Simulation summary

According to PBEsol, orthorhombic TaCo2 (space group #65) has a volume of 12.3 Å³ per atom. In the lab, TaCo2 (Fd-3m) shows a volume of 12.59 Å³/atom (diffraction).

According to PET-OMat-S (machine-learned potential), trigonal Nb4P2BN (space group #164) ((1,1) superlattice) has a volume of 14.0 Å³ per atom.

At the rev-vdW-DF2 level, monoclinic InSH (space group #6) shows a volume of 22.8 Å³ per atom.

At the PBEsol level, ω-tantalum (space group #191) shows a volume of 18.0 Å³ per atom. Experiment gives Ta (P-421m) a volume of 18.41 Å³/atom (diffraction).

At the PBEsol level, PdPtNi6 (space group P-6m2) (1 + 1 superlattice) shows a volume of 11.6 Å³ per atom.

According to PBEsol, tetragonal CsAgCdSe2 (space group #119) has a volume of 27.8 Å³ per atom.

According to r2SCAN+D3(BJ), trigonal Ir2TeSeF2 (space group #156) ((2,2) superlattice) has a volume of 17.6 Å³ per atom.

According to PBEsol, rhombohedral PrCuO3 (space group #167) has a volume of 11.1 Å³ per atom.

At the rev-vdW-DF2 level, trigonal TiVMo2Se4Te4 (space group #156) ((2,2) superlattice) shows a volume of 23.1 Å³ per atom.

According to MACE-MPA-0 (machine-learned potential), orthorhombic Nb2Co2SiGe (space group #26) ((4,4) superlattice) has a volume of 13.9 Å³ per atom.

At the PBEsol level, hexagonal tin (Sn) (space group #191) shows a volume of 26.6 Å³ per atom. In the lab, Sn (I41/amd) shows a volume of 27.06 Å³/atom (298 K, diffraction).

According to r²SCAN, orthorhombic Hf4C3S (space group #65) has a volume of 13.6 Å³ per atom.